In the lab, FeGe (P213) shows a volume of 12.89 Å³/atom (diffraction). r2SCAN gives iron germanide (space group I-4m2, tetragonal) a volume of 15 A^3/atom.

r2SCANh predicts that Rb2Ba3Fe4WO13 (space group P6_3mc, hexagonal) has a volume of 15 A^3/atom.